Computed values

formula & space group & case & lab value & method & remark & result \\
\hline
Cs2PtCl2Br2 & Pmm2, #25 & neutral Pt-on-Br antisite, 28 atoms per supercell & - & HSE & - & computed largest gap near E_F 1.741 eV; computed energy gap between occupied and unoccupied states 1.741 eV; total magnetic moment per cell 1 μ_B; largest local spin magnetic moment μ_spin 0.701 μ_B \\
Sr2CuO2At & R-3m, #166 & Cd-on-Cu substitution, on 1 of 4 sublattice sites & - & RS-DDH & - & computed largest gap near E_F 1.603 eV; computed energy gap between occupied and unoccupied states 1.114 eV; total magnetic moment per cell 0.999 μ_B; largest local spin magnetic moment μ_spin 0.175 μ_B \\
In3GaP4 & I212121, #24 & Sn-on-In substitution (site 3 of 3), on 1 of 12 sublattice sites & In0.75Ga0.25P (P63mc): band gap 1.6 eV (nanostructure, 10 K, photoluminescence assigned to band-to-band emission) & HSE & - & computed largest gap near E_F 1.277 eV; computed energy gap between occupied and unoccupied states 0.000 eV \\
VOF2 & P21/c, #14 & N-on-O substitution, on 1 of 8 sublattice sites & - & HSE & doubtful & computed largest gap near E_F 3.146 eV \\